Zr9S2 (I41/amd): calculated and measured properties

Volume. Measurements give 20.77 Å³/atom (diffraction). Calculations give 21.03 Å³/atom with r²SCAN.